DFT results

compound & space group & observed & method & result \\
\hline
Ni$_{3}$Na$_{2}$O$_{6}$ & C2/m & - & DFT-r2SCAN & net magnetic moment 0.0 μB/atom \\
La$_{2}$Sb$_{2}$AsTe & P4/nmm & - & r2SCAN+rVV10 & formation energy -1.3 eV/atom \\
Mn$_{2}$Ba$_{2}$Sb$_{2}$O & P6$_{3}$/mmc & - & DFT-PBE & formation energy -1.0 eV/atom \\
pyrite-type CdS$_{2}$ & - & - & r2SCAN+rVV10 & density 4.66 g/cm³; energy above competing phases 20 meV/atom; cohesive energy 3.00 eV/atom \\
InLu$_{2}$Rb$_{3}$O$_{6}$ & Cm & - & DFT-HSE06 & net magnetic moment 0.0 μB/atom \\
LuLiCs$_{2}$F$_{6}$ & P$\bar{3}$m1 & - & DFT-HSE06 & theoretical band gap 8.4 eV \\
Li$_{3}$Al$_{2}$H$_{12}$B & P2$_{1}$/c & - & DFT-r2SCAN & net magnetic moment 0.0 μB/atom \\
VCs$_{3}$I$_{2}$Br$_{3}$ & Cmcm & - & r2SCAN+U & theoretical band gap 3.2 eV \\
PdNiF$_{6}$ & R$\bar{3}$ & Curie temperature = 6 K & r2SCAN+U fit to orders, Monte Carlo & Curie temperature by the fit to orders 12 K \\
NaCr5Se8 & C2/m & - & r2SCAN fit to orders, mean field & mean-field Curie temperature by the fit to orders 415 K \\
elpasolite LuNaRb$_{2}$F$_{6}$ & - & - & DFT-PBE & net magnetic moment 0.0 μB/atom \\
NiTa2Se2S3 & Cmc21 & - & r2SCAN+rVV10 & net magnetic moment 0.0 μB/atom \\
LiCoPdF6 & Cmmm & - & DFT-r2SCAN & density 4.57 g/cm³; energy above competing phases 22 meV/atom; cohesive energy 3.89 eV/atom \\
cubic cobalt diselenide & - & volume = 16.76 Å³/atom (diffraction) & DFT-r2SCAN & volume 17 Å³/atom \\
CsSbCl6 & R-3m & - & DFT-r2SCAN & theoretical band gap 1.9 eV \\
Ru$_{2}$MnZr & Fm$\bar{3}$m & - & DFT-r2SCAN & largest atomic moment 3.79 μB; magnetisation 0.00 T; size of the spin polarisation at Fermi level 0.0 %; lead of parallel spins over the best other order -41 meV per magnetic atom \\
VMn$_{2}$Cl$_{6}$ & P$\bar{3}$1m & - & DFT-PBE & formation energy -1.2 eV/atom \\
EuCo2As2 & I4/mmm & - & DFT-PBE & formation energy -0.7 eV/atom \\
Au$_{2}$CdF$_{8}$ & P422 & Au2CdF8 (P4/mcc): volume = 15.55 Å³/atom (diffraction) & DFT-r2SCAN & volume 15 Å³/atom \\
Cd$_{2}$CaSb$_{2}$ & P$\bar{3}$m1 & - & DFT-HSE06 & theoretical band gap 0.7 eV \\
LiCuS & Ibam & - & HSEsol & volume 15 Å³/atom \\
MgBaTlLiF$_{6}$ & F$\bar{4}$3m & - & an optimally tuned hybrid (PBE-based) & tuned share of exact exchange at short range 57.1 %; spread of the Wannier function that it's tuned on 1.83 Å² \\
YCs$_{3}$F$_{6}$ & P$\bar{1}$ & - & DD-r2SCANH with spin-orbit coupling & excess of the least direct gap over the band gap by DD-r2SCANH 0.02 eV \\
HgRb$_{2}$O$_{2}$ & P4$_{2}$/mcm & - & r2SCAN+rVV10 & net magnetic moment 0.0 μB/atom \\